r2SCAN+rVV10 predicts that Mg$_{3}$ZnS$_{4}$ (Pmn2$_{1}$) has a V/N of 21.6 A^3/atom. r2SCAN predicts that AgIn$_{31}$S$_{32}$ (Cm) has a V/N of 24.4 A^3/atom. r2SCAN+rVV10 gives t-HfO$_{2}$ a V/N of 11.0 A^3/atom. In experiments on HfO2 (P21/c), the volume is 11.53 Å³/atom (diffraction). r2SCANh gives Ga$_{8}$Al$_{7}$BiAs$_{8}$P$_{8}$ (P1) a V/N of 22.1 A^3/atom. r2SCAN gives Mg2Ta3WN6 (P63/mcm) a V/N of 10.1 A^3/atom. r2SCAN gives YPdTl (P$\bar{6}$2m) a V/N of 22.1 A^3/atom. When it is measured, the volume is 21.67 Å³/atom (diffraction). r2SCAN predicts that FeCo2B (Pnma) has a V/N of 9.5 A^3/atom. r2SCAN gives Fe7Ga3 (C2/m) a V/N of 12.4 A^3/atom. r2SCAN gives KTiTaO5 (Pnma) a V/N of 14.1 A^3/atom. HSE06 predicts that Cu8GeS6 (Pmn21) has a V/N of 16.2 A^3/atom. In the lab, Cu8GeS6 (Pmn21) shows a volume of 16.15 Å³/atom (293 K, diffraction). r2SCANh predicts that BiTa$_{3}$O$_{9}$ (P2$_{1}$/m) has a V/N of 12.8 A^3/atom. r2SCAN predicts that Co4Ga3Ge (R-3m) has a V/N of 11.7 A^3/atom. r2SCAN+U predicts that CeMn2Ge4O12 (#125) has a V/N of 12.6 A^3/atom. r2SCAN predicts that FePd$_{4}$ (I4/m) has a V/N of 14.6 A^3/atom. r2SCAN predicts that Y3Al3Cr2O12 (Ia-3d) has a V/N of 11.2 A^3/atom. PBEsol predicts that Ca$_{8}$Y (I4/mmm) has a V/N of 39.3 A^3/atom.